Relaxed structures from a DFT study of Cr on Sn's site in SnO2 (P42/mnm)

They can include metastable forms and reference structures, such as a clean host or a free molecule. Learned potentials proposed many of the starting structures, and made any amorphous part.

A periodic cell (CrO48Sn23, charge -2, net moment 4 μB), relaxed in HSE06:
72
Lattice="9.5187 0 0 0 9.5187 0 0 0 9.6027" pbc="T T T"
Cr 0.001 0 -0.001
O 3.832 0.915 1.602
O 8.612 0.905 1.556
Sn 2.348 2.347 1.58
Sn 7.171 2.348 1.589
O 0.918 3.833 1.599
O 5.694 3.827 1.595
O 3.827 5.692 1.598
O 8.603 5.686 1.602
Sn 2.35 7.171 1.589
Sn 7.173 7.172 1.579
O 0.909 8.614 1.555
O 5.688 8.604 1.599
Sn 0.001 0 3.161
Sn 4.761 0 3.197
O 6.224 1.449 3.198
O 1.457 1.458 3.21
O 3.299 3.297 3.185
O 8.072 3.294 3.198
Sn 0.001 4.759 3.197
Sn 4.76 4.759 3.187
O 1.449 6.224 3.199
O 6.222 6.222 3.185
O 3.298 8.069 3.199
O 8.063 8.061 3.21
O 3.846 0.93 4.801
O 8.601 0.918 4.801
Sn 2.39 2.389 4.8
Sn 7.147 2.372 4.799
O 0.932 3.846 4.799
O 5.685 3.835 4.798
O 3.835 5.684 4.801
O 8.589 5.673 4.801
Sn 2.373 7.146 4.8
Sn 7.131 7.13 4.8
O 0.92 8.601 4.799
O 5.675 8.589 4.799
Sn 0.001 0 6.439
Sn 4.76 0 6.403
O 6.223 1.45 6.401
O 1.457 1.457 6.39
O 3.299 3.297 6.415
O 8.071 3.295 6.401
Sn 0.001 4.759 6.402
Sn 4.76 4.76 6.413
O 1.449 6.224 6.402
O 6.222 6.222 6.415
O 3.297 8.069 6.401
O 8.064 8.061 6.39
O 3.832 0.915 8.001
O 8.613 0.905 8.044
Sn 2.348 2.347 8.02
Sn 7.171 2.349 8.01
O 0.918 3.833 7.998
O 5.694 3.827 8.002
O 3.827 5.692 8.004
O 8.603 5.685 8
Sn 2.349 7.171 8.011
Sn 7.173 7.171 8.02
O 0.908 8.614 8.043
O 5.688 8.604 7.998
Sn 4.76 0 9.601
O 1.426 1.428 9.601
O 6.195 1.468 9.6
O 3.294 3.292 9.601
O 8.053 3.322 9.601
Sn 0.001 4.759 9.601
Sn 4.76 4.759 9.601
O 1.467 6.196 9.602
O 6.226 6.227 9.601
O 3.325 8.051 9.602
O 8.095 8.09 9.601

A periodic cell (CrO48Sn23, charge +2), relaxed in DD-RSH-CAM with forces of up to 0.41 eV/Å left:
72
Lattice="9.5187 0 0 0 9.5187 0 0 0 9.6027" pbc="T T T"
Cr 0.005 0.003 0.001
O 8.68 0.84 1.322
O 0.841 8.678 1.335
O 3.82 0.908 1.593
Sn 2.363 2.362 1.592
Sn 7.107 2.412 1.578
O 0.91 3.82 1.593
O 5.666 3.853 1.597
O 3.853 5.666 1.596
O 8.611 5.698 1.593
Sn 2.411 7.108 1.578
Sn 7.16 7.159 1.59
O 5.698 8.61 1.593
Sn 4.76 -0.001 3.192
O 1.424 1.426 3.172
O 6.265 1.434 3.172
O 3.283 3.283 3.194
O 8.086 3.253 3.171
Sn 0.001 4.759 3.192
Sn 4.76 4.761 3.206
O 6.238 6.238 3.192
O 1.435 6.264 3.173
O 3.255 8.084 3.173
O 8.094 8.095 3.173
Sn 0.003 9.516 3.192
O 3.84 0.92 4.799
O 8.608 0.912 4.799
Sn 2.379 2.378 4.8
Sn 7.147 2.372 4.799
O 0.921 3.839 4.8
O 5.687 3.834 4.799
O 3.834 5.686 4.8
O 8.599 5.679 4.799
Sn 2.373 7.146 4.801
Sn 7.141 7.14 4.8
O 0.912 8.608 4.803
O 5.68 8.598 4.8
Sn 4.76 0 6.407
Sn 9.516 0.004 6.413
O 1.428 1.425 6.426
O 6.264 1.435 6.426
O 3.284 3.282 6.406
O 8.085 3.254 6.426
Sn 0 4.759 6.407
Sn 4.762 4.759 6.394
O 6.238 6.237 6.407
O 1.435 6.264 6.428
O 3.255 8.085 6.428
O 8.095 8.092 6.426
O 3.821 0.908 8.007
Sn 2.363 2.362 8.007
Sn 7.112 2.407 8.021
O 0.909 3.819 8.007
O 5.668 3.851 8.004
O 3.854 5.665 8.003
O 8.611 5.697 8.006
Sn 2.411 7.108 8.022
Sn 7.16 7.159 8.009
O 5.699 8.611 8.006
O 8.678 0.841 8.261
O 0.841 8.679 8.276
Sn 4.76 0 9.601
O 1.343 1.343 9.601
O 6.203 1.481 9.602
O 3.263 3.262 9.601
O 8.039 3.316 9.602
Sn 0.001 4.759 9.601
Sn 4.761 4.759 9.601
O 1.482 6.202 9.601
O 6.257 6.256 9.601
O 3.317 8.037 9.601
O 8.175 8.174 9.601

A periodic cell (CrO48Sn23, charge +2), relaxed in DD-RSH-CAM with forces of up to 0.33 eV/Å left:
72
Lattice="9.5187 0 0 0 9.5187 0 0 0 9.6027" pbc="T T T"
Cr 0.112 9.41 0
O 8.65 0.87 1.448
O 0.904 8.615 1.519
O 3.821 0.918 1.59
Sn 2.364 2.37 1.606
Sn 7.041 2.479 1.589
O 0.89 3.806 1.591
O 5.629 3.89 1.577
O 3.829 5.69 1.61
O 8.602 5.698 1.59
Sn 2.38 7.139 1.587
Sn 7.152 7.157 1.604
O 5.713 8.629 1.591
O 1.428 1.441 3.183
O 6.252 1.448 3.169
O 3.287 3.294 3.196
O 8.071 3.267 3.169
Sn 0.004 4.766 3.196
Sn 4.756 4.765 3.212
O 1.457 6.23 3.19
O 6.227 6.234 3.195
O 3.289 8.063 3.19
O 8.078 8.093 3.184
Sn 0.082 9.437 3.227
Sn 4.754 9.515 3.196
O 3.839 0.928 4.8
O 8.642 0.878 4.8
Sn 2.378 2.39 4.8
Sn 7.169 2.351 4.8
O 0.902 3.829 4.8
O 5.696 3.825 4.8
O 3.852 5.669 4.8
O 8.591 5.68 4.8
Sn 2.415 7.104 4.8
Sn 7.13 7.142 4.8
O 0.967 8.552 4.8
O 5.691 8.617 4.8
O 1.428 1.441 6.416
O 6.252 1.448 6.43
O 3.287 3.294 6.404
O 8.071 3.267 6.43
Sn 0.004 4.766 6.403
Sn 4.756 4.765 6.388
O 1.457 6.229 6.409
O 6.227 6.234 6.405
O 3.289 8.063 6.409
O 8.079 8.092 6.416
Sn 0.082 9.437 6.373
Sn 4.754 9.515 6.403
O 3.822 0.918 8.01
Sn 2.365 2.37 7.994
Sn 7.041 2.478 8.011
O 0.891 3.805 8.009
O 5.629 3.89 8.024
O 3.829 5.69 7.989
O 8.602 5.697 8.009
Sn 2.379 7.14 8.012
Sn 7.152 7.157 7.996
O 5.713 8.629 8.009
O 8.649 0.872 8.148
O 0.904 8.615 8.082
O 1.307 1.337 9.601
O 6.22 1.478 9.601
O 3.241 3.272 9.601
O 8.042 3.3 9.601
Sn 0.008 4.769 9.601
Sn 4.699 4.822 9.601
O 1.472 6.204 9.601
O 6.247 6.277 9.601
O 3.314 8.048 9.601
O 8.179 8.21 9.601
Sn 4.751 9.511 9.601

A periodic cell (CrO48Sn23, charge +1, net moment 1 μB), relaxed in DD-RSH-CAM with forces of up to 0.22 eV/Å left:
72
Lattice="9.5187 0 0 0 9.5187 0 0 0 9.6027" pbc="T T T"
O 1.342 1.358 0.006
O 6.216 1.469 0.019
O 8.05 3.303 0.019
O 1.471 6.205 -0.001
O 3.314 8.048 -0.001
O 8.161 8.177 0.006
O 8.623 0.896 1.456
O 0.88 8.64 1.502
O 3.827 0.913 1.594
Sn 2.362 2.358 1.592
Sn 7.038 2.481 1.591
O 0.902 3.816 1.596
O 5.627 3.893 1.59
O 3.825 5.695 1.596
O 8.607 5.692 1.594
Sn 2.363 7.157 1.585
Sn 7.162 7.158 1.592
O 5.704 8.617 1.596
O 1.432 1.443 3.183
O 6.243 1.452 3.17
O 3.283 3.294 3.192
O 8.067 3.276 3.17
Sn 0.005 4.764 3.197
Sn 4.734 4.786 3.21
O 1.444 6.248 3.195
O 6.226 6.237 3.191
O 3.271 8.075 3.195
O 8.077 8.088 3.183
Sn 0.088 9.431 3.24
Sn 4.755 9.514 3.197
O 3.845 0.927 4.796
O 8.623 0.896 4.784
Sn 2.384 2.388 4.802
Sn 7.158 2.362 4.797
O 0.915 3.84 4.796
O 5.688 3.831 4.789
O 3.845 5.675 4.813
O 8.593 5.674 4.796
Sn 2.396 7.124 4.814
Sn 7.131 7.136 4.802
O 0.943 8.576 4.848
O 5.68 8.604 4.796
Sn 4.759 0.002 6.404
Sn 9.515 0.005 6.436
O 6.249 1.442 6.411
O 1.453 1.451 6.395
O 3.296 3.29 6.41
O 8.078 3.271 6.411
Sn 4.783 4.737 6.41
Sn -0.001 4.761 6.404
O 1.456 6.224 6.416
O 6.23 6.224 6.411
O 3.295 8.063 6.416
O 8.069 8.066 6.395
O 3.824 0.911 8.009
Sn 2.348 2.353 8.001
Sn 7.165 2.354 8.018
O 0.897 3.816 8.008
O 5.686 3.833 8.024
O 3.84 5.679 7.994
O 8.608 5.696 8.009
Sn 2.376 7.144 8.013
Sn 7.167 7.172 8.001
O 5.704 8.623 8.008
O 8.653 0.866 8.097
O 0.901 8.619 8.085
Cr 0.053 9.467 9.532
O 3.255 3.269 9.597
Sn 0.006 4.763 9.601
Sn 4.728 4.792 9.585
O 6.25 6.264 9.597
Sn 4.756 9.514 9.601

A periodic cell (CrO48Sn23, net moment 2 μB), relaxed in DD-RSH-CAM with forces of up to 0.12 eV/Å left:
72
Lattice="9.5187 0 0 0 9.5187 0 0 0 9.6027" pbc="T T T"
Cr 0.001 0.002 -0.001
Sn 0.001 4.76 -0.001
O 8.637 0.882 1.502
O 0.885 8.636 1.504
O 3.824 0.906 1.595
Sn 2.348 2.348 1.591
Sn 7.161 2.36 1.584
O 0.908 3.824 1.595
O 5.683 3.836 1.592
O 3.837 5.682 1.591
O 8.613 5.695 1.595
Sn 2.361 7.159 1.586
Sn 7.172 7.172 1.589
O 5.696 8.613 1.596
Sn 0.002 -0.001 3.17
Sn 4.76 -0.001 3.195
O 6.239 1.447 3.189
O 1.454 1.454 3.202
O 3.293 3.291 3.189
O 8.073 3.28 3.19
Sn 0.001 4.759 3.194
Sn 4.76 4.76 3.188
O 1.447 6.238 3.191
O 6.229 6.228 3.188
O 3.282 8.071 3.191
O 8.066 8.065 3.202
O 3.85 0.925 4.8
O 8.603 0.915 4.8
Sn 2.385 2.384 4.8
Sn 7.146 2.374 4.8
O 0.926 3.85 4.8
O 5.681 3.84 4.8
O 3.84 5.679 4.8
O 8.594 5.669 4.799
Sn 2.374 7.145 4.8
Sn 7.136 7.135 4.8
O 0.917 8.603 4.8
O 5.671 8.594 4.8
Sn 0.001 -0.001 6.43
Sn 4.76 0 6.405
O 6.238 1.448 6.409
O 1.454 1.453 6.398
O 3.293 3.291 6.411
O 8.073 3.281 6.409
Sn 0.001 4.759 6.404
Sn 4.76 4.76 6.412
O 1.447 6.238 6.409
O 6.229 6.228 6.411
O 3.283 8.072 6.409
O 8.067 8.064 6.398
O 3.824 0.906 8.005
Sn 2.349 2.348 8.009
Sn 7.16 2.359 8.015
O 0.907 3.824 8.005
O 5.684 3.836 8.008
O 3.837 5.682 8.008
O 8.613 5.694 8.004
Sn 2.36 7.16 8.014
Sn 7.173 7.172 8.011
O 5.696 8.613 8.004
O 8.636 0.884 8.095
O 0.884 8.637 8.098
Sn 4.761 -0.001 9.601
O 1.371 1.37 9.601
O 6.204 1.47 9.601
O 3.267 3.265 9.601
O 8.051 3.315 9.601
Sn 4.76 4.759 9.601
O 1.47 6.204 9.601
O 6.253 6.252 9.601
O 3.316 8.049 9.601
O 8.149 8.148 9.601

A periodic cell (CrO48Sn23, charge -2), relaxed in DD-RSH-CAM with forces of up to 0.14 eV/Å left:
72
Lattice="9.5187 0 0 0 9.5187 0 0 0 9.6027" pbc="T T T"
Cr 0.005 0.002 0.002
Sn 4.766 0.008 -0.001
Sn 4.769 4.768 -0.001
O 8.05 8.046 0.005
O 3.852 0.924 1.604
Sn 2.362 2.362 1.573
Sn 7.182 2.353 1.601
O 5.699 3.836 1.601
O 0.925 3.851 1.604
O 3.837 5.698 1.602
O 8.611 5.679 1.603
Sn 2.353 7.181 1.601
Sn 7.171 7.169 1.584
O 5.681 8.609 1.603
O 8.586 0.94 1.661
O 0.938 8.583 1.661
Sn 0.005 0.005 3.166
Sn 4.768 0.007 3.2
O 1.484 1.482 3.209
O 6.2 1.482 3.214
O 3.306 3.306 3.185
O 8.053 3.332 3.213
Sn 0.008 4.766 3.2
Sn 4.767 4.766 3.187
O 1.484 6.2 3.214
O 6.226 6.225 3.191
O 8.05 8.049 3.217
O 3.332 8.052 3.214
O 3.848 0.926 4.799
O 8.611 0.924 4.801
Sn 2.393 2.392 4.798
Sn 7.155 2.38 4.798
O 0.927 3.846 4.8
O 5.682 3.85 4.8
O 3.851 5.682 4.798
O 8.608 5.685 4.8
Sn 7.141 7.138 4.803
Sn 2.38 7.155 4.801
O 0.925 8.61 4.799
O 5.686 8.607 4.8
Sn 0.011 0.008 6.436
Sn 4.768 0.006 6.399
O 1.486 1.484 6.386
O 6.2 1.484 6.385
O 3.307 3.306 6.411
O 8.051 3.333 6.385
Sn 0.007 4.766 6.4
Sn 4.767 4.768 6.411
O 1.483 6.198 6.385
O 6.226 6.226 6.413
O 3.335 8.051 6.386
O 8.052 8.052 6.387
O 8.587 0.946 7.936
O 0.948 8.59 7.939
O 3.855 0.924 7.994
Sn 2.364 2.362 8.022
Sn 7.18 2.354 7.999
O 5.697 3.837 7.998
O 0.925 3.852 7.995
O 3.837 5.697 7.999
O 8.61 5.682 7.997
Sn 2.352 7.18 7.997
Sn 7.174 7.172 8.02
O 5.684 8.61 7.998
O 1.488 1.483 9.597
O 6.207 1.478 9.601
O 3.325 3.324 9.6
O 8.057 3.325 9.602
Sn 0.009 4.765 9.6
O 1.479 6.207 9.601
O 6.213 6.214 9.601
O 3.325 8.056 9.6

A periodic cell (CrO48Sn23, charge +2, net moment 2 μB), relaxed in DD-RSH-CAM with forces of up to 0.13 eV/Å left:
72
Lattice="9.5187 0 0 0 9.5187 0 0 0 9.6027" pbc="T T T"
Cr 9.511 0.01 0.014
O 6.22 1.47 0.022
O 8.05 3.3 0.022
O 8.602 0.918 1.48
O 0.851 8.668 1.486
O 3.82 0.904 1.59
Sn 2.369 2.361 1.597
Sn 7.024 2.496 1.596
O 0.907 3.815 1.591
O 5.622 3.898 1.607
O 3.822 5.698 1.582
O 8.616 5.7 1.59
Sn 2.363 7.157 1.578
Sn 7.16 7.151 1.597
O 5.705 8.613 1.591
O 1.429 1.439 3.182
O 6.233 1.458 3.167
O 3.281 3.298 3.193
O 8.062 3.286 3.167
Sn 0.006 4.763 3.195
Sn 4.715 4.806 3.212
O 6.222 6.239 3.192
O 1.434 6.266 3.189
O 3.254 8.085 3.189
O 8.081 8.091 3.183
Sn 0.091 9.428 3.243
Sn 4.757 9.513 3.195
O 8.597 0.923 4.742
O 3.839 0.917 4.799
Sn 2.386 2.385 4.799
Sn 7.136 2.383 4.786
O 0.919 3.837 4.798
O 5.684 3.836 4.777
O 3.837 5.683 4.822
O 8.602 5.68 4.799
Sn 2.385 7.134 4.814
Sn 7.135 7.133 4.799
O 5.683 8.601 4.798
O 0.926 8.594 4.867
Sn 4.766 0.004 6.403
Sn 9.432 0.087 6.372
O 1.441 1.429 6.415
O 6.266 1.435 6.41
O 3.299 3.28 6.405
O 8.085 3.254 6.41
Sn 4.805 4.715 6.388
Sn 9.516 4.754 6.403
O 1.459 6.23 6.431
O 6.24 6.221 6.405
O 3.29 8.06 6.431
O 8.091 8.079 6.415
O 3.822 0.908 8.006
Sn 2.364 2.366 8
Sn 7.155 2.364 8.022
O 0.905 3.816 8.009
O 5.697 3.823 8.018
O 3.894 5.625 7.991
O 8.612 5.697 8.006
Sn 2.49 7.03 8.003
Sn 7.155 7.157 8.001
O 5.703 8.614 8.009
O 8.662 0.857 8.124
O 0.92 8.6 8.114
Sn 4.761 -0.001 9.6
O 1.344 1.331 9.595
O 3.263 3.262 9.601
Sn 0.002 4.759 9.6
Sn 4.758 4.763 9.599
O 1.47 6.22 9.58
O 6.257 6.256 9.601
O 3.3 8.05 9.58
O 8.187 8.175 9.595

A periodic cell (CrO48Sn23, charge -2, net moment 4 μB), relaxed in DD-RSH-CAM:
72
Lattice="9.5187 0 0 0 9.5187 0 0 0 9.6027" pbc="T T T"
Cr 0.001 0 -0.001
O 3.835 0.913 1.602
O 8.611 0.906 1.564
Sn 2.35 2.35 1.581
Sn 7.17 2.349 1.589
O 0.915 3.836 1.599
O 5.69 3.83 1.595
O 3.83 5.688 1.598
O 8.605 5.683 1.602
Sn 2.351 7.169 1.59
Sn 7.17 7.169 1.581
O 0.91 8.612 1.563
O 5.686 8.606 1.599
Sn 0.001 0 3.162
Sn 4.76 0 3.197
O 1.459 1.46 3.208
O 6.225 1.452 3.199
O 3.296 3.295 3.189
O 8.069 3.293 3.198
Sn 0.001 4.759 3.197
Sn 4.76 4.759 3.187
O 1.452 6.225 3.199
O 6.224 6.224 3.189
O 3.296 8.066 3.2
O 8.061 8.059 3.208
O 3.847 0.926 4.801
O 8.602 0.916 4.801
Sn 2.387 2.386 4.8
Sn 7.147 2.373 4.799
O 0.928 3.847 4.799
O 5.683 3.837 4.798
O 3.837 5.681 4.801
O 8.592 5.672 4.801
Sn 2.373 7.146 4.8
Sn 7.134 7.133 4.8
O 0.918 8.602 4.798
O 5.674 8.593 4.799
Sn 0.001 0 6.438
Sn 4.76 0 6.403
O 1.46 1.459 6.392
O 6.224 1.452 6.4
O 3.296 3.295 6.411
O 8.068 3.294 6.4
Sn 0.001 4.759 6.402
Sn 4.76 4.76 6.412
O 1.452 6.225 6.401
O 6.224 6.224 6.411
O 3.296 8.067 6.401
O 8.062 8.059 6.392
O 3.835 0.913 8.001
O 8.611 0.907 8.037
Sn 2.35 2.35 8.019
Sn 7.17 2.35 8.009
O 0.915 3.835 7.998
O 5.69 3.83 8.001
O 3.83 5.688 8.004
O 8.605 5.683 8
Sn 2.35 7.17 8.01
Sn 7.17 7.169 8.019
O 0.91 8.613 8.036
O 5.686 8.606 7.998
Sn 4.76 0 9.601
O 1.435 1.436 9.601
O 6.201 1.468 9.6
O 3.292 3.29 9.601
O 8.053 3.317 9.601
Sn 0.001 4.759 9.601
Sn 4.76 4.759 9.601
O 1.467 6.201 9.602
O 6.228 6.228 9.601
O 3.32 8.051 9.601
O 8.085 8.082 9.601

A periodic cell (CrO48Sn23, charge +2), relaxed in HSE06:
72
Lattice="9.5187 0 0 0 9.5187 0 0 0 9.6027" pbc="T T T"
Cr 0.086 9.436 0.001
O 8.648 0.872 1.451
O 0.898 8.622 1.5
O 3.818 0.92 1.587
Sn 2.369 2.377 1.606
Sn 7.062 2.458 1.587
O 0.894 3.807 1.592
O 5.641 3.877 1.575
O 3.831 5.689 1.611
O 8.6 5.701 1.587
Sn 2.379 7.14 1.588
Sn 7.144 7.152 1.605
O 5.712 8.625 1.593
Sn 4.753 0.001 3.196
O 1.427 1.445 3.18
O 6.256 1.438 3.17
O 3.291 3.298 3.198
O 8.082 3.263 3.17
Sn 0 4.767 3.196
Sn 4.761 4.76 3.209
O 1.446 6.236 3.189
O 6.223 6.23 3.197
O 3.283 8.073 3.189
O 8.075 8.094 3.18
Sn 0.067 9.453 3.22
O 3.837 0.932 4.8
O 8.634 0.887 4.8
Sn 2.375 2.388 4.8
Sn 7.169 2.351 4.8
O 0.907 3.832 4.8
O 5.7 3.82 4.8
O 3.849 5.672 4.799
O 8.587 5.683 4.8
Sn 2.41 7.109 4.8
Sn 7.132 7.145 4.8
O 0.962 8.557 4.8
O 5.688 8.612 4.8
Sn 4.753 0 6.403
O 1.427 1.444 6.419
O 6.256 1.438 6.43
O 3.291 3.298 6.401
O 8.082 3.263 6.43
Sn 0 4.766 6.403
Sn 4.76 4.761 6.39
O 1.446 6.236 6.411
O 6.223 6.23 6.402
O 3.283 8.073 6.411
O 8.075 8.093 6.419
Sn 0.068 9.452 6.381
O 3.819 0.92 8.012
Sn 2.37 2.376 7.993
Sn 7.061 2.459 8.013
O 0.895 3.806 8.008
O 5.641 3.878 8.025
O 3.83 5.689 7.988
O 8.6 5.7 8.012
Sn 2.378 7.141 8.011
Sn 7.145 7.152 7.994
O 5.712 8.625 8.007
O 8.646 0.873 8.147
O 0.897 8.622 8.102
O 1.317 1.345 9.6
O 6.228 1.461 9.601
O 3.251 3.276 9.601
O 8.059 3.291 9.601
Sn 0.009 4.766 9.601
Sn 4.707 4.814 9.601
O 1.474 6.201 9.601
O 6.243 6.268 9.601
O 3.318 8.046 9.601
O 8.172 8.202 9.6
Sn 4.753 9.511 9.601

A periodic cell (CrO48Sn23, charge +2), relaxed in DD-RSH-CAM with forces of up to 0.18 eV/Å left:
72
Lattice="9.5187 0 0 0 9.5187 0 0 0 9.6027" pbc="T T T"
O 8.681 0.869 1.405
O 0.867 8.678 1.405
O 3.816 0.918 1.591
Sn 7.135 2.378 1.579
O 0.918 3.816 1.591
O 5.665 3.839 1.596
O 3.84 5.664 1.595
O 8.601 5.703 1.584
Sn 2.379 7.134 1.578
Sn 7.089 7.088 1.65
O 5.703 8.6 1.585
Sn 2.424 2.423 1.657
O 1.447 1.445 3.171
O 6.256 1.429 3.176
O 3.301 3.3 3.234
O 8.081 3.263 3.175
Sn 4.756 4.755 3.212
Sn 9.516 4.758 3.198
O 6.212 6.211 3.23
O 1.43 6.255 3.176
O 3.264 8.081 3.175
O 8.062 8.062 3.172
Sn 4.759 9.516 3.198
Sn 9.511 9.51 3.165
O 3.838 0.918 4.8
O 8.608 0.905 4.8
Sn 2.355 2.355 4.8
Sn 7.149 2.366 4.8
O 0.919 3.837 4.8
O 5.688 3.826 4.8
O 3.827 5.687 4.8
O 8.593 5.674 4.8
Sn 2.367 7.148 4.8
Sn 7.155 7.154 4.8
O 0.906 8.608 4.8
O 5.675 8.592 4.8
O 1.446 1.446 6.428
O 6.256 1.429 6.424
O 3.301 3.3 6.366
O 8.081 3.263 6.425
Sn 4.756 4.755 6.388
Sn 9.517 4.758 6.401
O 6.212 6.211 6.37
O 1.43 6.255 6.424
O 3.264 8.081 6.425
O 8.063 8.061 6.427
Sn 4.759 9.515 6.402
Sn 9.511 9.51 6.435
Sn 2.424 2.423 7.943
Sn 7.089 7.088 7.95
O 3.816 0.917 8.008
Sn 7.135 2.378 8.021
O 0.918 3.815 8.008
O 5.665 3.839 8.004
O 3.84 5.664 8.004
O 8.601 5.702 8.014
Sn 2.379 7.134 8.021
O 5.704 8.6 8.015
O 8.679 0.866 8.194
O 0.87 8.68 8.195
Sn 4.753 0 9.601
Cr 0.201 0.2 9.601
O 1.373 1.373 9.601
O 6.205 1.462 9.602
O 3.253 3.253 9.601
O 8.049 3.313 9.601
Sn 0.001 4.752 9.601
Sn 4.755 4.754 9.601
O 1.463 6.204 9.601
O 6.244 6.244 9.601
O 3.314 8.048 9.601
O 8.14 8.139 9.601
